{"formula": "KB2C6", "sg": "Amm2", "xc": "PET-OMat-S (machine-learned potential)", "remark": "without LO-TO splitting", "highest Γ-point phonon frequency [cm^-1]": 1331}
{"formula": "chromium iodide CrI2", "sg": "No. 4", "case": "+3% biaxial strain in the (010) plane", "xc": "PBE+D3(BJ)", "V/N [Å³/atom]": 32.6, "measured": "unstrained CrI2 (Cmc21): volume = 33.43 Å³/atom (diffraction)"}
{"formula": "FePtB", "sg": "Ima2", "xc": "MACE-MPA-0 (machine-learned potential)", "E_f [eV atom⁻¹]": -0.11}
{"formula": "In3P2As", "sg": "No. 8", "xc": "AM05", "remark": "doubtful: it includes the strain energy of another functional's geometry", "E_f [eV atom⁻¹]": -0.20}